DFT results

Ca2SrHf2O7 (space group I4/mmm) / r²SCAN / computed electronic band gap 4.1 eV
orthorhombic Fe₆Sn₃Si₂Ge (space group Immm) / PBEsol / polycrystalline longitudinal sound velocity 5.092 km/s / aggregate shear-wave velocity VS 1.844 km/s / Debye characteristic temperature from elastic data 266.9 K
PtNiCu2 (space group I4/mmm) / LDA / formation energy per atom -0.1 eV/atom
hexagonal SrCuAg (space group P-6m2) / mBEEF / computed electronic band gap 0.0 eV
ZrSi3C4 (space group P-4m2) / r²SCAN / mean atomic volume 12 Å³ per atom
orthorhombic Mg₂PAs₃ (space group Cmc2₁) / PBEsol / incompressibility 52 GPa
orthorhombic Lu₂S₂Te (space group Immm) / revTPSS / hole eff. mass (directional harmonic avg.) 0.310 m₀
tetragonal ScAl₄N₅ (space group I-4m2), uniaxially strained by -1.5% along [100] / PET-MAD-S 1.6+D3(BJ) (machine-learned potential) / strain energy Es 2.395 meV atom⁻¹ / σ (uniaxial, tension positive) -4.675 GPa
hexagonal GaTe (space group P6₃/mmc), uniaxially strained by -1.2% along [1-100] / r2SCAN+D3(BJ) / computed electronic band gap 0.5 eV; vs observed: GaTe (P63/mmc): smallest direct gap 1.45 eV (film, optical transmission)
monoclinic SnSi₄Ge (space group Cm) / LDA / density of states within about 0.4 eV of the Fermi energy 0.134 states/eV per atom
trigonal ZrV₂S₄Se₂ (space group P-3m1) / r2SCAN+rVV10 / mean atomic volume 20 Å³ per atom
triclinic Ba₂Ga₂TaNbO₁₀ (space group P-1) / PBEsol / average electronic part of the relative permittivity 4.526 / isotropically averaged refractive index n(λ → ∞) 2.127